* CdGaZr4 (No. 97), +2% [110] uniaxial strain: HSE06 lowest optical phonon at the zone centre (negative if imaginary) 97.78 cm⁻¹
* AgPd2Sr2 (No. 71): HSE03 (remark: without LO-TO splitting) highest zone-center phonon 148 cm-1
* perovskite potassium zinc fluoride (No. 221): HSE06+BSE binding energy of the lowest direct exciton 1.400 eV, energy of the lowest bright exciton 7.012 eV, refractive index at 589 nm with excitons 1.508 [measured: refractive index 1.53 (at 589 nm)]
* CoTa2 (No. 140), biaxially strained by -1% in the (110) plane: PBEsol (remark: doubtful: the average over energy may be far from the value at the Fermi level itself, and can even change the other way) density of states within about 0.2 eV of the Fermi level 0.820 states/eV per atom
* Al6MoV (No. 123): HSE06 volume 14.6 Å³/atom
* Ta2CrFe (Fm-3m), +3% biaxial strain in the (001) plane: r²SCAN density 13.11 g/cm³, mean distance to the nearest neighbour 2.685 Å, shortest distance from Ta to its first shell of neighbours 2.685 Å, longest distance from Ta to its first shell of neighbours 2.685 Å, strain normal to the (001) plane -1.473 %
* Y2Au2Te (P-6m2): WC density of states within about 0.2 eV of the Fermi level 0.972 states/eV per atom
* iron monoboride (FeB) (No. 62), with the lattice vectors of VB: r²SCAN+rVV10 density of states within about 0.2 eV of the Fermi level 0.493 states/eV per atom, spin polarisation near the Fermi level -44.90 %, largest spin moment on one atom 2.455 μB [measured: unstrained FeB (Pnma): ordered moment 1.1 μB (for Fe, 4 K, magnetisation)]
* Cd2HgS4Zn (No. 115): PBE0@PBE calculated smallest direct gap 2.420 eV
* silicon (Si) (No. 11), P = 2 GPa: r²SCAN (remark: doubtful: two programs disagree under PBEsol) mean lattice thermal conductivity at 300 K 59.60 W/(m K), mean lattice thermal conductivity at 300 K with a single isotope of each element 61.80 W/(m K) [measured: Si (Fd-3m) at ambient pressure: thermal conductivity 150 W/(m K) (bulk)]
* orthorhombic lanthanum yttrium oxide, biaxially strained by -1.2% in the (001) plane: GW (G0W0@PBEsol) calculated smallest direct gap 7.422 eV
* AgCuHfNi (No. 47), with the lattice vectors of HfRhNiCu: r²SCAN magnetic moment 0.00 μB/atom